{"formula": "AgInPCl", "sg": "P3m1", "xc": "GGA-PBE", "lattice constant a [Å]": 4.211, "lattice parameter c [Å]": 7.085, "crystallographic density Dx [g/cc]": 4.412, "average nearest-neighbor distance ⟨dNN⟩ [Å]": 2.497, "shortest Cl–neighbor distance in the first coordination shell [Å]": 2.646, "d_max from Cl to its first coordination shell [Å]": 2.774}
{"formula": "moly disulfide", "case": "freestanding sheet, +3.6% biaxial strain in its plane", "xc": "REBO (force field)", "lowest optical phonon frequency at Γ (imaginary shown as negative) [cm^-1]": 278.5}
{"formula": "ZrV₃Si₄", "sg": "Pm", "xc": "LDA", "remark": "doubtful: it includes the strain energy of another functional's geometry", "formation energy per atom [eV atom⁻¹]": -0.51}
{"formula": "In₂PAs", "sg": "Cm", "xc": "GGA-PBEsol", "crystallographic density Dx [g/cc]": 5.203, "average nearest-neighbor distance ⟨dNN⟩ [Å]": 2.569, "lattice constant a [Å]": 14.03, "b-axis lattice constant [Å]": 4.233, "lattice parameter c [Å]": 7.327, "lattice angle β of the conventional cell [degrees]": 100.1}
{"formula": "NbNi9Al2", "sg": "P4/mmm", "case": "+1.5% uniaxial strain along [100]", "xc": "GGA-PBEsol", "lattice parameter c [Å]": 10.49, "crystallographic density Dx [g/cc]": 8.298, "average nearest-neighbor distance ⟨dNN⟩ [Å]": 2.482, "shortest Nb–neighbor distance in the first coordination shell [Å]": 2.528, "d_max from Nb to its first coordination shell [Å]": 2.550, "average strain perpendicular to the loading direction [%]": -0.515}
{"formula": "BaSrZr₂O₆", "sg": "Pmm2", "case": "+3% uniaxial strain along [001], other dimensions held", "xc": "rigid-ion Morse (force field)", "remark": "doubtful", "E_strain [meV atom⁻¹]": 13.90, "uniaxial stress σ (positive in tension) [GPa]": 9.546}
{"formula": "CdZn₂O₃", "sg": "P6₃mc", "xc": "MACE-MPA-0 (machine-learned potential)", "elastic constant C44 [GPa]": 23.08, "νH": 0.377, "aggregate compressional wave velocity VP [km/s]": 5.078, "shear sound speed (polycrystalline) [km/s]": 2.256, "Debye temperature from elastic constants [K]": 315.7}
{"formula": "Ca₅Si₃", "sg": "I4/mcm", "xc": "MACE-MPA-0 (machine-learned potential)", "mean atomic volume [Å^3/atom]": 26.9, "lab value": "volume = 27.13 Å³/atom (diffraction)"}
{"formula": "In3PSb2", "sg": "I4/mmm", "case": "+1.6% uniaxial strain along [001]", "xc": "r2SCAN+D3(BJ)", "calculated bandgap [eV]": 0.00}
{"formula": "TiTaCo₆", "sg": "P4/mmm", "xc": "GGA-PBEsol", "remark": "doubtful: it includes the strain energy of another functional's geometry", "formation energy per atom [eV atom⁻¹]": -0.26}
{"formula": "InAlN₂", "sg": "P3m1", "case": "+0.5% uniaxial strain along [0001]", "xc": "GGA-PBEsol", "average strain perpendicular to the loading direction [%]": -0.128}
{"formula": "ZnGeTi₂O₆", "sg": "R3", "case": "-3% biaxial strain in the (0001) plane", "xc": "r²SCAN", "mean atomic volume [Å^3/atom]": 11.0}
{"formula": "InCu3O2", "sg": "Pmma", "xc": "PBEsol+U", "DOS within ~0.4 eV of EF [states/eV per atom]": 0.115}
{"formula": "strontium titanium trioxide", "sg": "P4mm", "case": "+1.6% biaxial strain in the (001) plane", "xc": "revPBE", "remark": "without LO-TO splitting", "highest-frequency Γ mode without LO–TO splitting [cm^-1]": 539, "lab value": "unstrained SrTiO3 (cubic perovskite, Pm-3m): highest zone-centre phonon = 544 cm⁻¹ (single crystal, 300 K, infrared ellipsometry)"}
{"formula": "Hf₂SnO₆", "sg": "P3̄m1", "xc": "GW (G₀W₀@PBE)", "calculated bandgap [eV]": 3.93}
{"formula": "TiMo₂Ni₉", "sg": "R3m", "xc": "PET-OMat-S (machine-learned potential)", "mean atomic volume [Å^3/atom]": 11.8}
{"formula": "Zr6C5N", "sg": "C2/m", "case": "on the lattice of Ti6C5N", "xc": "optB88-vdW", "DOS within ~0.4 eV of EF [states/eV per atom]": 0.178}
{"formula": "HfZrTiN₃", "sg": "I4mm", "xc": "MACE-MPA-0 (machine-learned potential)", "lowest optical phonon frequency at Γ (imaginary shown as negative) [cm^-1]": 116.7}
{"formula": "BeCe₂As₂Te", "sg": "P6̄m2", "case": "at 6 GPa", "xc": "GGA-PBEsol", "lattice constant a [Å]": 4.232, "lattice parameter c [Å]": 10.60, "crystallographic density Dx [g/cc]": 5.721, "average nearest-neighbor distance ⟨dNN⟩ [Å]": 2.457, "shortest Be–neighbor distance in the first coordination shell [Å]": 2.016, "d_max from Be to its first coordination shell [Å]": 2.016}
{"formula": "InGaN2", "sg": "P3m1", "xc": "GW (G₀W₀@PBE)", "calculated minimum direct band gap [eV]": 0.745, "lab value": "In0.5Ga0.5N (alloy, wurtzite, P63mc): band gap = 1.75 eV (film, 295 K, optical absorption)"}
{"formula": "B20 RuGe", "sg": "P2₁3", "xc": "GGA-PBEsol", "lattice constant a [Å]": 4.831, "crystallographic density Dx [g/cc]": 10.23, "average nearest-neighbor distance ⟨dNN⟩ [Å]": 2.448, "shortest Ge–neighbor distance in the first coordination shell [Å]": 2.448, "d_max from Ge to its first coordination shell [Å]": 3.003, "lab value": "a = 4.847 Å (X-ray diffraction)"}
{"formula": "In4Te2SeS", "case": "sheet, -1.5% uniaxial strain along a shortest lattice vector", "xc": "GGA-PBE", "E_strain [meV atom⁻¹]": 1.528, "uniaxial membrane stress (negative in compression) [N/m]": -0.693}
{"formula": "InGaAsP", "sg": "Cm", "case": "-3% biaxial strain in the (010) plane, other dimensions held", "xc": "WC", "calculated minimum direct band gap [eV]": 0.332}
{"formula": "B₂NP", "sg": "P6̄m2", "case": "on the lattice of B2NAs", "xc": "LDA", "remark": "without LO-TO splitting", "highest-frequency Γ mode without LO–TO splitting [cm^-1]": 1220}